Computed values

Q: What does PBE+D4 give for the (11-20) surface of Sr2AgAuBi2 in P-6m2 (7.4 Å film) (remark: doubtful)?
A: The work function is 3.88 eV.

Q: What does rVV10 give for a nanosheet of monoclinic ordered W₀.₅Mo₀.₅O₃ in Pm (1 layer) (remark: doubtful)?
A: The ionization energy is 8.24 eV.

Q: What does WC give for orthorhombic calcium lead zirconium oxide (CaPbZr₂O₆) in Pmm2?
A: The volume is 14.2 Å³/atom.

Task: estimate the vdW-DF-cx result for rhombohedral ordered In₀.₅Ga₀.₅Te in R-3m.
Answer: density of states within about 0.2 eV of the Fermi level 0.441 states/eV per atom and mean Fermi velocity 8.520 10⁵ m/s

Q: What does DFT (PBE) give for B1 HfC?
A: The density of states within about 0.4 eV of the Fermi level is 0.147 states/eV per atom, the Drude plasma energy (mean over directions) is 3.529 eV and the resistivity times mean free path, ρλ (mean over directions) is 27.44 10⁻¹⁶ Ω m².

Task: estimate the PET-OMat-S (machine-learned potential) result for a (1 0 0)-oriented orthorhombic ordered TaAs₀.₅P₀.₅ surface in Imm2 (10.1 Å film).
Answer: surface energy 2.30 J/m2

Q: What does DFT (PBEsol) give for a sheet of TaMoS2Se2 in Pm (1 layer)?
A: The work function is 5.68 eV.

Task: estimate the DFT (PBE) result for a (1 1 0)-oriented surface of TiO₂(B) in C2/m (7.2 Å film).
Answer: surface energy 0.53 J/m2
Experimentally, TiO2 (rutile, P42/mnm) has a mean surface energy of 2.2 J/m² (calorimetry).

Task: estimate the PBE+D3(BJ) result for a nanosheet of monoclinic ordered ZrSe₁.₅Te₀.₅ in Cm (1 layer).
Answer: cleavage energy 0.46 J/m2

Task: estimate the PET-OMAD-S (machine-learned potential) result for rock-salt SrS in Fm-3m.
Answer: volume 26.6 Å³/atom
As measured, it has a volume of 27.27 Å³/atom (diffraction).

Q: What does AM05 give for rock-salt NbC?
A: The density of states within about 0.4 eV of the Fermi level is 0.355 states/eV per atom.

Q: What does DFT (PBE) give for a (1 1 0)-oriented cubic W surface in Im-3m (4.5 Å film)?
A: The density of states within about 0.2 eV of the Fermi level is 1.009 states/eV per atom.